Simulation summary

Calculations on CdNa$_{2}$Se$_{2}$ in Ibam with DFT-HSE06 yield a computed minimum direct band gap of 2.21 eV and a computed E$_{gap}$ with SO coupling of 2.12 eV.
With DFT-HSE06, we obtain for Al$_{6}$Cd$_{5}$O$_{14}$ in Cmc2$_{1}$ a computed minimum direct band gap of 3.46 eV.
With DFT-HSE06, we obtain for MoV$_{2}$Bi$_{2}$PbO$_{12}$ in P$\bar{4}$ a computed minimum direct band gap of 3.16 eV.
With DFT-HSE06, we obtain for BeF$_{2}$ (beryllium fluoride) in C2/m a computed minimum direct band gap of 10.36 eV.
Calculations on SnHfO$_{4}$ in Cmmm with DFT-r2SCAN yield a computed minimum direct band gap of 3.05 eV.
With DFT-HSE06, we obtain for MgSnN$_{2}$ (magnesium tin nitride) in Fd$\bar{3}$m a computed minimum direct band gap of 3.44 eV and a computed E$_{gap}$ with SO coupling of 3.20 eV. Measurements on MgSnN2 (alloy, Fm-3m) find a band gap of 2.3 eV.
With r2SCAN+rVV10, we obtain for AgSrTeF in P4/nmm a computed minimum direct band gap of 1.88 eV.
With DFT-HSE06, we obtain for ZnAg$_{2}$Ba$_{2}$O$_{2}$Se$_{2}$ in Cmce a computed minimum direct band gap of 2.02 eV and a computed E$_{gap}$ with SO coupling of 1.90 eV.
Calculations on LuTbBr$_{3}$ in Pbam with DFT-HSE06 (remark: 4f levels left out) yield a computed minimum direct band gap of 1.24 eV.
Calculations on ScTlO$_{2}$ in R$\bar{3}$m with DFT-HSE06 yield a computed minimum direct band gap of 1.73 eV, a computed E$_{gap}$ with SO coupling of 1.30 eV, a density of 8.01 g cm⁻³ and an energy relative to competing phases of 123 meV per atom.
Calculations on YIF$_{2}$ in P$\bar{3}$m1 with DFT-HSE06 yield a computed minimum direct band gap of 3.71 eV.
With DFT-HSE06, we obtain for Zr$_{2}$Cu$_{3}$LiO$_{6}$ in C2/m a computed minimum direct band gap of 3.60 eV.
With DFT-HSE06, we obtain for CoSrAs in P2$_{1}$3 a computed minimum direct band gap of 1.44 eV and a computed E$_{gap}$ with SO coupling of 1.21 eV.
Calculations on orthorhombic gadolinium scandate with DFT-HSE06 yield a computed minimum direct band gap of 6.18 eV.
With DFT-HSE06, we obtain for Pa$_{3}$YN$_{6}$ in Ia$\bar{3}$ a computed minimum direct band gap of 2.57 eV and a computed E$_{gap}$ with SO coupling of 2.08 eV.
Calculations on Tm$_{3}$Al$_{5}$O$_{12}$ (TmAG) in Pm with DFT-HSE06 (remark: 4f levels left out) yield a computed minimum direct band gap of 6.83 eV.
Calculations on SnNiK$_{2}$Se$_{4}$ in I4/mcm with DFT-HSE06 yield a computed minimum direct band gap of 2.34 eV and a computed E$_{gap}$ with SO coupling of 2.27 eV.
With DFT-HSE06, we obtain for K$_{2}$Na$_{2}$Bi$_{2}$Si$_{2}$O$_{13}$C$_{2}$ in C2 a computed minimum direct band gap of 4.84 eV.
With DFT-HSE06, we obtain for MgCrO4 in C2/m a computed minimum direct band gap of 3.78 eV.
Calculations on ordered Ba$_{0.5}$Sr$_{1.5}$InO$_{3}$Cl in Cmm2 with DFT-HSE06 yield a computed minimum direct band gap of 3.68 eV and a computed E$_{gap}$ with SO coupling of 3.68 eV.
With DFT-HSE06, we obtain for SnNaSi$_{3}$P$_{4}$ in C2/m a computed minimum direct band gap of 1.68 eV.
With DFT-HSE06, we obtain for AgInW$_{2}$O$_{8}$ (silver indium tungstate) in P2/c a computed minimum direct band gap of 3.94 eV and a density of 7.78 g cm⁻³. In the lab, AgInW2O8 (P2/c) shows a band gap of 3.12 eV (nanostructure, UV-vis diffuse reflectance).
With DFT-HSE06, we obtain for Ga$_{2}$GeO$_{5}$ in P6/m a computed minimum direct band gap of 4.42 eV.
Calculations on ordered Cs$_{0.5}$K$_{0.5}$Si in C2/c with DFT-HSE06 yield a computed minimum direct band gap of 2.01 eV and a computed E$_{gap}$ with SO coupling of 1.80 eV.